We ran DFT-r2SCAN on MnPtAs (F-43m) and found that its electronic DOS in a window of about ±0.2 eV centered on the Fermi energy is 0.295 states/eV per atom, its average vF is 6.940 10⁵ m/s, its spin polarization near the Fermi level is 51.55 % and its largest local magnetic moment (spin contribution) is 4.062 μ_B.
We ran DFT-PBEsol on hexagonal ZrCo3B2 (P6/mmm) and found that its electronic DOS in a window of about ±0.2 eV centered on the Fermi energy is 0.523 states/eV per atom.
When ε-Au3In (uniaxial [100] strain of +1.6%) is calculated with DFT-PBEsol, the electronic DOS in a window of about ±0.2 eV centered on the Fermi energy is 0.314 states/eV per atom, the strain energy is 0.679 meV/atom and the uniaxial stress σ (positive in tension) is 0.887 GPa.
When tetragonal CoPt3Ge2Si2 (P4mm) is calculated with DFT-r2SCAN, the electronic DOS in a window of about ±0.2 eV centered on the Fermi energy is 0.194 states/eV per atom.
We ran DFT-PBEsol on cubic AgCu2Sn (F-43m) (at 8 GPa) and found that its electronic DOS in a window of about ±0.2 eV centered on the Fermi energy is 0.205 states/eV per atom and its average vF is 12.86 10⁵ m/s.
We ran DFT-PBE on trigonal NbAlN (P31m) and found that its electronic DOS in a window of about ±0.2 eV centered on the Fermi energy is 0.506 states/eV per atom.
We ran DFT-PBE on Ca2Mg2HfScGe4 (Amm2) (+0.8% biaxial strain in the (001) plane) and found that its electronic DOS in a window of about ±0.2 eV centered on the Fermi energy is 0.348 states/eV per atom.
When rhombohedral ordered Hf0.6Zr0.4N (R-3m) is calculated with DFT (LDA), the electronic DOS in a window of about ±0.2 eV centered on the Fermi energy is 0.318 states/eV per atom.
When Co2TiAl4 (Cm) (-1.5% uniaxial strain along [001]) is calculated with SCAN, the electronic DOS in a window of about ±0.2 eV centered on the Fermi energy is 0.548 states/eV per atom.
When monoclinic NbTa2Ge2Si4 (C2) is calculated with DFT-r2SCAN, the electronic DOS in a window of about ±0.2 eV centered on the Fermi energy is 0.337 states/eV per atom.
When rhombohedral Nb4VC5 (R-3m) (at 6 GPa) is calculated with DFT-r2SCAN, the electronic DOS in a window of about ±0.2 eV centered on the Fermi energy is 0.409 states/eV per atom.
When cubic CoPt (Pm-3m) is calculated with DFT (LDA), the electronic DOS in a window of about ±0.2 eV centered on the Fermi energy is 1.893 states/eV per atom, the spin polarization near the Fermi level is -68.04 % and the largest local magnetic moment (spin contribution) is 1.761 μ_B. Experiment gives CoPt (P4/mmm) an ordered moment of 1.7 μB (powder, for Co, neutron diffraction).